Simulation summary

According to r2SCAN+rVV10, Sc2SrSe4 (space group P2/m) has a mass density of 4.36 g/cm³, a decomposition energy (negative if stable) of 44 meV/atom and a cohesive energy of 5.10 eV per atom.
At the full matrix elements in PBEsol, on HSE06's bands level, BeNaN (space group P4/nmm) (carriers: electrons) shows a mobility of electrons from a full-matrix-element calculation of 93 cm2/V·s.
At the a learned potential, which relaxed it where DFT didn't level, Ga2Ir2RhY (space group Cmm2) shows a V (MLIP-relaxed) of 16.83 Å3/atom, a formation energy of the structure optimised solely with a machine-learnt potential of -0.721 eV per atom and an energy relative to competing phases after MLIP-only relaxation of 77 meV/atom.
According to r2SCAN meta-GGA, Cd3CrSe4 (space group P-42m) (remark: the magnetic order is undecided) has a net magnetization of 0.00 μ_B/atom.
At the r2SCAN, of the electrons alone, at long wavelengths level, LiBH4 (space group P213) shows a n of 1.597 and a linear birefringence of 0.000.
At the GGA-PBEsol level, InLu2C (space group P63/mmc) shows a formation energy per atom of -0.48 eV per atom.
Measurements on Na3VO4 (cubic) find a density of 2.722 g/cm³. At the r2SCAN meta-GGA level, Na3VO4 (space group Pmn21) shows a mass density of 2.60 g/cm³, a decomposition energy (negative if stable) of -82 meV/atom and a cohesive energy of 4.75 eV per atom.
At the Boltzmann equation in PET-MAD, on a structure that the potential relaxed and DFT didn't level, Cu2AgAsSe4 (space group Pmn21) (temperature: 300) shows an average lattice thermal conductivity at room temperature from the Boltzmann transport equation with a machine-learned potential of 1.08 W/(m·K), a MLIP-BTE lattice thermal conductivity κ_L in the best-conducting direction at room temperature of 1.18 W/(m·K), a LTC in the most thermally resistive direction at room temperature from the phonon Boltzmann equation with MLIP force constants of 0.93 W/(m·K), a lattice thermal conductivity anisotropy ratio κ_max/κ_min at room temperature (BTE, machine-learned potential) of 1.27, an orientation-averaged phonon thermal conductivity at room temperature excluding phonon-isotope scattering (BTE with MLIP force constants) of 1.08 W/(m·K) and a mean relative phonon linewidth at room temperature (BTE, machine-learning potential) of 5.1 %.
In the lab, KSrCO3F (P-6m2) shows an optical gap of 6.36 eV (single crystal, UV transmission cut-off wavelength). At the r2SCAN meta-GGA level, KSrCO3F (space group P-6m2) shows a computed energy band gap of 4.72 eV.
At the GGA-PBEsol level, LaY (space group I41/amd) shows a formation energy per atom of 0.04 eV per atom.
According to r2SCAN meta-GGA, Ru6Ti5Sb3 (space group R3m) has a net magnetization of 0.00 μ_B/atom.
Experimentally, In2Se3 (phase not stated) has a smallest direct gap of 1.42 eV (direct). According to HSE06 hybrid DFT, In2Se3 (space group Imm2) has a computed smallest direct gap of 1.21 eV.
At the r2SCAN meta-GGA level, IrRa2H4 (space group P42/mnm) shows a max. atomic moment of 0.06 μB, a μ_0M_s of 0.08 T and a magnitude of the spin polarisation P at the Fermi energy of 28 %.
At the r2SCAN+D4 level, TeI2Br (space group C2/m) shows a formation energy per atom of -0.14 eV per atom.
At the r2SCAN+rVV10 level, ordered KSn0.5Ge0.5H3 (space group R3m) shows a net magnetization of 0.00 μ_B/atom.
At the r2SCAN meta-GGA level, BiLiCs2Cl6 (space group Fm-3m) shows an optical permittivity ε_opt of 3.20.
According to r2SCAN+rVV10, LiClF2 (space group C2) has a pressure coefficient of the mean refractive index of 33.09 10⁻³ per GPa, a highest photoelastic stress coefficient of 45.2 per TPa, a maximum acousto-optical figure of merit n⁶p²/(ρv³) for longitudinal sound waves of 42.78 10⁻¹⁵ s³/kg and a max. Brillouin FOM (n⁷p²/ρv) of 813 10⁻⁹ m² s/kg.
According to r2SCAN meta-GGA, NiLi6Si2 (space group R-3m) has a volume of 15.7 Å3/atom.
At the isotropic Eliashberg theory in r2SCAN level, GaHgBa4 (space group P4/mmm) shows an isotropic Eliashberg T_c (r2SCAN) of 0.0 K.
According to r2SCAN+rVV10, Li4Na2S3 (space group Amm2) has a mass density of 1.96 g/cm³ and a cohesive energy of 3.38 eV per atom.
According to r2SCAN meta-GGA, RhZn (space group Pm-3m) has a volume of 13.3 Å3/atom.
At the r2SCAN+rVV10 level, SnInPt (space group F-43m) shows a net magnetization of 0.00 μ_B/atom.
At the r2SCAN+rVV10 level, AuBr3 (space group P21/c) shows a main component V_zz of the bromine EFG tensor of 69.79 10²¹ V/m², a Br quadrupolar asymmetry parameter η_Q of 0.07, a ⁷⁹Br NQR frequency of 260.7 MHz and a C_Q(⁷⁹Br) of 520.9 MHz.
At the r2SCAN+rVV10 level, Cs2GeI2Br2 (space group Fmm2) shows a mass density of 4.28 g/cm³, a decomposition energy (negative if stable) of -8 meV/atom and a cohesive energy of 2.98 eV per atom.
At the evGW0 from r2SCAN level, CaHfO3 (space group R3c) shows a lowest direct quasiparticle bandgap at the evGW₀ level of 7.42 eV.
According to r2SCAN+rVV10, NiTa2Se5 (space group C2/c) has a volume of 22.2 Å3/atom.
According to r2SCAN meta-GGA, Al3KCs2F12 (space group R-3m) has a net magnetization of 0.00 μ_B/atom.
According to r2SCAN+rVV10, BiPd2Pa2 (space group P4/mbm) has a volume of 22.5 Å3/atom.
According to HSE06 hybrid DFT, Bi2O2S (space group I4/mmm) has a computed energy band gap of 1.55 eV.
At the r2SCAN+rVV10 level, ZnLi2Si (space group P63/mmc) shows a transparency bandwidth above the lowest plasmon energy of 0.23 eV, a hyperbolic bandwidth of 0.23 eV, a C*_ab of 9, a L* value of 70, a redness (a*) of -3 and a b* color value (+ yellow, − blue) of -8.
According to r2SCAN meta-GGA, Lu3In (space group Pm-3m) has a formation energy per atom of -0.28 eV per atom.
When SnBaK2Te4 (cubic) is measured, the density is 4.745 g/cm³ (single crystal, calculated from X-ray cell). According to r2SCAN+rVV10, SnBaK2Te4 (space group I-42m) has a mass density of 4.76 g/cm³, a decomposition energy (negative if stable) of 2 meV/atom and a cohesive energy of 3.35 eV per atom.